Simulation summary

Task: estimate the PBEsol result for GeSi3C3Sn in P3m1 (+1.5% biaxial strain in the (10-10) plane, other dimensions held).
Answer: mean nearest-neighbour (NN) spacing 2.004 Å, shortest Ge–neighbor distance in the first coordination shell 2.302 Å and maximum first-shell Ge–neighbour separation r_max 2.425 Å

Q: What does PET-OMat-S (machine-learned potential) give for ZrGeO4 in P-4m2, tetragonal (remark: without LO-TO splitting)?
A: The highest Γ-point phonon frequency is 682 cm-1.
When ZrGeO4 (I41/a) is measured, the highest zone-centre phonon is 802 cm⁻¹ (powder, Raman spectroscopy).

Task: estimate the PBEsol result for rock-salt VC in Fm-3m (-1.6% biaxial strain in the (001) plane) (remark: without LO-TO splitting).
Answer: highest Γ-point phonon frequency 621 cm-1

Q: What does revTPSS give for Sr2TiNbO6 (strontium titanium niobium oxide) in P4/mmm, tetragonal ((001) in-plane biaxial strain of -3%)?
A: The near-Fermi-level density of states (DOS, window half-width ≈ 0.2 eV) is 0.198 states/eV per atom.

Q: What does PBE+D3(BJ) give for a sheet of BiScS3?
A: The lattice parameter a is 3.647 Å, the lattice parameter b is 13.98 Å, the mean nearest-neighbour (NN) spacing is 2.545 Å and the out-of-plane distance between the outermost atoms is 6.955 Å.

Q: What does PBEsol give for HfZr4N5 (hafnium zirconium nitride) in I4/m, tetragonal?
A: The atomic volume is 11.7 Å³ per atom.

Q: What does MACE-MPA-0 (machine-learned potential) give for ZnB4Pb in Pmmm, orthorhombic (remark: doubtful: it relaxed to a cell whose proportions differ from the given one's by over 8%)?
A: The atomic volume is 11.8 Å³ per atom.

Task: estimate the PBE result for B1 KBr.
Answer: atomic volume 37.7 Å³ per atom
As measured, KBr (Fm-3m) has a volume of 35.94 Å³/atom (diffraction).